Task: estimate the PET-MAD-S 1.6+D3(BJ) (machine-learned potential) result for triclinic ordered Hf0.5Zr0.5Br1.5Cl2.5 (P1).
Answer: formation energy from the elements -2.03 eV per atom

Task: estimate the MACE-MPA-0 (machine-learned potential) result for the (111) alpha-tantalum surface (6.7 Å film).
Answer: surface energy 2.69 J m⁻²
Measurements on Ta (Im-3m) find a mean surface energy of 2.5 J/m² (at the melting point).

Task: estimate the PBE result for the (001) surface of YSc4N5 (I4/m) (6.9 Å film).
Answer: ionization potential 3.38 eV

Task: estimate the PBE result for a (11-20)-oriented surface of rhombohedral ZnGeN2 (zinc germanium nitride) (R3m) (8.1 Å film).
Answer: surface energy 1.09 J m⁻²

Task: estimate the PBE result for orthorhombic ZnCuS2 (Pmc21).
Answer: lattice parameter a 3.727 Å, b 6.505 Å, unit-cell parameter c 6.268 Å, density 4.219 g/cm^3, average nearest-neighbor distance 2.290 Å and minimum nearest-neighbour distance 2.271 Å

Q: What does r2SCAN give for AlSb (F-43m)?
A: The atomic volume is 29.6 Å³ per atom.
Measurements on it find a volume of 28.86 Å³/atom (diffraction).

Task: estimate the PBEsol result for the (010) monoclinic Ti4CN3 surface (C2/m) (4.5 Å film).
Answer: average nearest-neighbor distance 2.052 Å, separation of the film's two opposite outermost atomic planes 3.134 Å and minimum nearest-neighbour distance 2.002 Å

Q: What does MACE-MPA-0 (machine-learned potential) give for the neutral V_Si defect in orthorhombic Si2N2O (disilicon dinitride oxide) (Cmc21) (30-atom cell, from the pure elements)?
A: The formation energy is 12.09 eV.

Q: What does PBEsol give for monoclinic ordered Sc0.75Al0.125In0.125N (P2)?
A: The harmonic mean of the directional hole effective masses is 0.453 m_e and the E_mix (ref. Sc3InN4 and Sc3AlN4, both P2/c) is 14.04 meV atom⁻¹.

Task: estimate the r2SCAN result for cubic CsNbO3 (cesium niobate) (Pm-3m).
Answer: shear modulus (VRH average) 122.6 GPa, isotropic Young's modulus in the Voigt–Reuss–Hill (VRH) scheme 300.3 GPa, C11 350.0 GPa, C12 98.00 GPa, C44 120.3 GPa and ν_H 0.225

Q: What does PBE give for the F_O defect (site 2 of 2) in monoclinic Ru2O3 (ruthenium(III) oxide) (C2/c) (4.17% F)?
A: The lattice parameter a is 8.367 Å, the b is 5.303 Å, the unit-cell parameter c is 5.495 Å, the average bond length at the dopant site (4 nearest neighbors) is 2.209 Å and the relative change in mean atomic volume is 1.006 %.

Task: estimate the PBE result for the (100) tetragonal Al4CuPt surface (I422) (12.3 Å film).
Answer: surface energy 1.34 J m⁻²

Task: estimate the MACE-MPA-0 (machine-learned potential) result for ilmenite-type calcium stannate.
Answer: atomic volume 13.9 Å³ per atom
When CaSnO3 (R-3) is measured, the volume is 13.29 Å³/atom (diffraction).

Task: estimate the PBE+D3 result for trigonal AlGa2P2As (P3m1).
Answer: harmonic mean of the directional hole effective masses 0.233 m_e

Q: What does PBEsol give for the (10-10) surface of Mg2ZnO3 (P-3m1) (7.8 Å film)?
A: The surface energy is 2.65 J m⁻².

Q: What does r2SCAN give for cubic Sr4H3F5 (P-43m)?
A: The density is 3.796 g/cm^3, the average nearest-neighbor distance is 2.514 Å, the lattice parameter a is 5.811 Å, the mean interatomic distance between fluorine and its 4 nearest neighbouring atoms is 2.515 Å and the mean interatomic distance between hydrogen and its 4 nearest neighbouring atoms is 2.518 Å.

Q: What does r2SCAN give for the Bi_Sn defect in orthorhombic Zr2SnBaO6 (Pmm2) (1 in 4)?
A: The lattice parameter a is 4.186 Å, the b is 8.377 Å, the unit-cell parameter c is 4.232 Å, the average bond length at the dopant site (4 nearest neighbors) is 2.464 Å and the relative change in mean atomic volume is 0.505 %.

Task: estimate the MACE-MPA-0 (machine-learned potential) result for trigonal VTiZrN3 (P3m1).
Answer: C44 135.7 GPa, ν_H 0.294, longitudinal wave velocity of the polycrystalline aggregate 7.950 km/s, polycrystalline transverse sound velocity 4.292 km/s and Debye characteristic temperature from elastic data 659.4 K

Task: estimate the PET-OMat-S+D3(BJ) (machine-learned potential) result for the neutral Ga_P defect in monoclinic ordered GaP0.4As0.6 (Cm) (30-atom cell, from the pure elements).
Answer: formation energy 2.28 eV

Task: estimate the MACE-MPA-0 (machine-learned potential) result for the neutral V_S defect in rhombohedral TlBiS2 (thallium bismuth sulfide) (R-3m) (28-atom cell, from the pure elements).
Answer: formation energy 1.52 eV

Task: estimate the LDA result for the neutral Sn_i defect in rhombohedral ordered SnS1.75Te0.25 (R3m) (24-atom cell, from the pure elements) (remark: doubtful: it includes the strain energy of another functional's geometry).
Answer: formation energy -0.41 eV

Q: What does PBE give for the (010) orthorhombic AlIn2N3 surface (Imm2) (20.3 Å film)?
A: The electron affinity χ is 4.52 eV.

Task: estimate the PBEsol result for the Co_Ni defect (next to 4 Ga and 8 Ni) in tetragonal GaNi6Si (P4/mmm) (1 in 24).
Answer: substitution energy E_sub 0.45 eV

Task: estimate the HSE06@PBE result for the (100) monoclinic SiGeN2O surface (P21) (4.8 Å film).
Answer: ionization potential 7.82 eV

Task: estimate the LDA result for the W_Na defect in tetragonal AuNa2 (I4/mcm) (1 in 16).
Answer: substitution energy E_sub 4.22 eV

Q: What does PBE give for L12 PtFe3?
A: The near-Fermi-level density of states (DOS, window half-width ≈ 0.4 eV) is 1.168 states/eV per atom, the spin polarisation near the Fermi level is -29.55 % and the highest spin moment of any atom is 2.599 μ_B.
In the lab, it shows an ordered moment of 2.7 μB (for Fe).

Task: estimate the optB88-vdW result for the (100) β-gallium oxide surface (17.9 Å film).
Answer: electron affinity χ 5.11 eV
When it is measured, the electron affinity is 4 eV (single crystal, (100) face, photoemission spectroscopy).

Q: What does revPBE give for the neutral V_Pb defect in rhombohedral PbSiGe2 (R3m) (28-atom cell, from the pure elements) (remark: doubtful: it includes the strain energy of another functional's geometry)?
A: The formation energy is -1.05 eV.

Q: What does LDA give for the (11-20) surface of Sn2GePb (P3m1) (6.9 Å film)?
A: The computed electronic band gap is 0.00 eV.

Task: estimate the PBEsol result for a (0001)-oriented surface of rhombohedral Sc2O3 (scandium oxide) (R-3c) (9.6 Å film) (remark: doubtful: it includes the strain energy of another functional's geometry).
Answer: surface energy 1.31 J m⁻²

Task: estimate the PBEsol result for the (11-20) trigonal FeLiRb2F6 surface (P-3m1) (6.1 Å film).
Answer: electron affinity χ 4.13 eV

Q: What does PBE give for In substituting for Ge in MgGeN2 (P3m1) (1 in 9)?
A: The substitution energy E_sub is 1.09 eV.